formula  space group  case  experiment  theory  remark  result
columbium (Nb)  Im-3m, cubic  -  volume 18.07 Å³/atom (diffraction)  BLYP  -  volume 18.8 Å³ per atom
wolframite-type magnesium wolframate  -  (001) in-plane biaxial strain of +2%, no out-of-plane cell relaxation  unstrained MgWO4 (wolframite, P2/c): highest zone-centre phonon 916.8 cm⁻¹ (single crystal, Raman scattering)  r2SCAN  without LO-TO splitting  highest zone-center phonon frequency 897 cm⁻¹
ZrCu5P  P4/mmm, tetragonal  -  -  WC  -  calculated band gap 0.00 eV
hcp indium metal  -  -  In (face-centred tetragonal, I4/mmm): density 7.31 g/cm³ (293 K)  r2SCAN  -  density 7.191 g/cm³; mean distance to the nearest neighbour 3.309 Å; lattice constant a 3.309 Å; lattice constant c 5.593 Å; mean distance from the In site to its 12 nearest neighbours 3.348 Å
CaHgSe2  R-3m  -  -  HSE06  -  calculated smallest direct gap 1.670 eV
AuGeSiP3  Cm  on the lattice of AgGeSiP3  -  r2SCAN+rVV10  -  calculated band gap 0.00 eV
10H-carborundum  P3m1, trigonal  +0.5% uniaxial strain parallel to [0001]  -  PBEsol  -  energy relative to the unstrained cell 0.428 meV/atom; uniaxial stress, positive in tension 2.647 GPa
CaCoF6  R-3m  on the lattice of BaCoF6  -  WC  -  density of states within about 0.2 eV of the Fermi level 0.754 states/eV per atom; spin polarisation near the Fermi level -99.97 %; largest spin moment on one atom 0.763 μB
rock-salt baria  -  -  -  r2SCAN  -  volume 21.3 Å³ per atom
diiron carbide (Fe2C)  I4/mcm, tetragonal  -  -  HSE06  -  calculated band gap 0.00 eV
SnSeS4  P2/m, monoclinic  at 8 GPa  -  r2SCAN  -  calculated band gap 0.91 eV
NbRuPdCu  Pmmm  -  -  LDA  -  formation energy -0.23 eV per atom
Hf2SnSiO8  Cmm2  -  -  PBEsol  -  mean electron effective mass 0.46 electron masses
TiHfWC3  Imm2, orthorhombic  -  -  PET-OMAD-S (machine-learned potential)  -  formation energy -0.67 eV per atom
Li2AuSi  F-43m, cubic  -  -  optB86b-vdW  -  density of states within about 0.2 eV of the Fermi level 0.258 states/eV per atom; mean Fermi velocity 9.587 10⁵ m/s
Nb3Au2  I4/mmm, tetragonal  -  -  PBEsol  -  resistivity at 300 K 25.5 μΩ cm